Computed values

Calculations on SrNiHf2O6 [I4/mmm] with r2SCAN+U yield a formation energy of -3.1 eV/atom. Calculations on the (001) surface of AgThNTe [P4/nmm] with r2SCAN (remark: may be polar) yield a surface energy of 0.7 J/m2. With r2SCAN+rVV10, we obtain for Cs8CrO5(N3)3F [P1] a formation energy of -1.1 eV/atom. With r2SCAN+rVV10, we obtain for SnWSe5 [P1] a density of 5.90 g/cm³, an energy above competing phases of 114 meV/atom and a cohesive energy of 3.96 eV/atom. Experiment gives MgSiP2 (I-42d) a band gap of 2.34 eV (chalcopyrite, UV-vis-NIR transmittance) and a density of 2.29 g/cm³ (chalcopyrite, from lattice constants). With HSE06, we obtain for chalcopyrite MgSiP2 [I-42d] a calculated least direct gap of 1.99 eV, a density of 2.28 g/cm³ and an energy above competing phases of -68 meV/atom. Calculations on FePd2Be3 [P4/mmm] with r2SCAN yield a bulk modulus of 166 GPa. With r2SCAN, we obtain for the Ag3Ni2O6 (0001) surface [P6_3/mcm] a surface energy of 0.5 J/m2. Calculations on BaCu2O3 [Fdd2] with r2SCAN yield a net magnetic moment of 0.0 μB/atom. With optB86b-vdW, we obtain for Ca2Ti [P2/c] a volume of 30 Å³/atom. Calculations on Nb2SeS2 [C2] with r2SCAN+rVV10 yield a density of 5.72 g/cm³, an energy above competing phases of 4 meV/atom and a cohesive energy of 5.73 eV/atom. Calculations on NbNi3Se5 [C2/m] with r2SCAN+rVV10 yield a density of 6.88 g/cm³, an energy above competing phases of 64 meV/atom, a cohesive energy of 4.41 eV/atom and a states at Fermi level of 0.27 per eV per atom. Calculations on Cs2Au2CdBi2 [C2/m] with r2SCANh yield a formation energy of -0.4 eV/atom. With r2SCAN, we obtain for Al4O5 [P2_1/c] a density of 3.53 g/cm³, an energy above competing phases of 54 meV/atom, a cohesive energy of 6.18 eV/atom and a states at Fermi level of 0.02 per eV per atom. With r2SCAN+DMFT at 600 K with a fixed double counting, we obtain for Co3Si5 [P-4n2] a magnetic ions' share of the states at the poorer edge of the gap by DMFT, taken as 0 if there is no gap or a wide band sets it of 0.00 %. With r2SCAN+U, we obtain for ZnNiZrO5 [P2_12_12_1] a density of 5.84 g/cm³ and an energy above competing phases of 87 meV/atom. With r2SCAN, we obtain for beta-In2S3 a net magnetic moment of 0.0 μB/atom.